When a (001) slab of Al2Ru (No. 139) (slab: large) is calculated with RPBE, the O adsorption energy (RPBE) is -1.51 eV.

We ran HSE06 on KLi2BO3 (Pnma) and found that its computed energy gap is 5.97 eV.

When Eu2Ni2Hg (Cmmm) is calculated with r²SCAN (remark: the magnetic order is undecided), the largest site-resolved magnetic moment is 6.78 μB, the saturation magnetic polarisation J_s is 1.48 T, the magnitude of the spin polarization at the Fermi level is 46 % and the energy gain of the FM state over the most stable alternative spin configuration is 1 meV per magnetic atom.

When V_{N} (q = 0) in NbZr4N4 (No. 87) is calculated with r²SCAN, the vacancy-induced change in total magnetic moment is 0.00 μB.

When ScB12 (No. 225) is calculated with r²SCAN, the volume is 7.8 Å3/atom. Measurements on ScB12 (Fm-3m) find a volume of 7.80 Å³/atom (diffraction).

We ran r²SCAN on La8Ge5S (No. 82) and found that its bulk modulus K is 53 GPa.

When NaTiCO7P (No. 4) is calculated with r²SCAN+rVV10, the self-trapped hole level depth is 2.66 eV and the self-trapping energy E_ST of a hole is 1.323 eV.

We ran r²SCAN on Ga7ScN8 (No. 8) and found that its electronic dielectric permittivity ε_el (r2SCAN meta-GGA) is 5.61.

When B1 MgS is calculated with QSGW with the vertex, the E_g (QSGW with vertex corrections) is 4.96 eV and the minimum direct band gap from QSGW with vertex corrections is 5.78 eV.

We ran r²SCAN on a dilute Se solute in Ti5TaN6 (C2/m) and found that its solution energy of Se on the N site is 2.93 eV, its solution energy of Se on the N site at saturation is 4.24 eV and its change in supercell volume on replacing one nitrogen atom with selenium is 15.5 Å³.

We ran r²SCAN on a (0001) slab of Ni2Si3 (No. 194) (remark: on (0001), with the saddle 0.04 eV below the gas) and found that its dissociative adsorption barrier of gas-phase H2O (r2SCAN) is 0.00 eV.

When V_{Ge} (q = 0) in Hg2GeTe4 (No. 82) is calculated with r²SCAN+rVV10, the vacancy-induced change in total magnetic moment is 0.00 μB.

We ran r²SCAN on a (11-23) slab of SnZn8Au6 (No. 148) and found that its surface energy σ is 0.58 J m⁻².

We ran r²SCAN on the (310) surface of RuCuBe2 (P4/mmm) and found that its surface energy σ is 2.89 J m⁻².

When a (111) slab of Co2Sc5 (No. 15) (ISPIN = 1) is calculated with r²SCAN, the work function φ is 2.92 eV.

We ran r²SCAN+rVV10 on Cs3TaO8 (No. 121) and found that its bulk modulus K is 35 GPa.

When the (10-10) surface of HfMn3 (P3m1) is calculated with RPBE, the RPBE molecular adsorption energy of N2 is -1.89 eV.

When Y3ReB7 (Cmcm) is calculated with r²SCAN, the elongation of the equilibrium morphology is 1.01, the Wulff shape flatness is 1.116, the percentage area of the main crystallographic form in the equilibrium habit is 40 %, the weighted surface energy of the Wulff shape is 2.09 J m⁻², the energy of formation for a particle 5 nanometres in size is -0.468 eV atom⁻¹ and the Wadell sphericity of the Wulff polyhedron is 0.93.

When PbCuSc (No. 186) is calculated with r²SCAN, the mass per unit volume is 8.72 g/cm³, the energy above the convex hull of competing phases is 30 meV atom⁻¹, the atomisation energy per atom is 3.97 eV atom⁻¹ and the N(E_F) is 0.16 per eV per atom.

When Y2CaS4 (No. 62) is calculated with r²SCAN, the formation energy from the elements is -2.43 eV atom⁻¹.

We ran r²SCAN+rVV10 on AlLi5Si2O8 (No. 5) and found that its formation energy from the elements is -2.81 eV atom⁻¹.

We ran r²SCAN on a (100) slab of Nb8TlLi3O22 (No. 1) and found that its surface energy σ is 0.83 J m⁻².

We ran LDA on Ta5Mo (P4/mmm) and found that its G is 71 GPa and its Young's modulus E is 193 GPa.

We ran r²SCAN on a (001) slab of In2Ba3O6 (No. 139) (remark: with the H2O split) and found that its E_ads(H2O) on a metal or metalloid ion is -1.28 eV and its relative energy of adsorption ΔE_ad(CO) − ΔE_ad(H2O) at a surface metal or metalloid ion is 1.03 eV.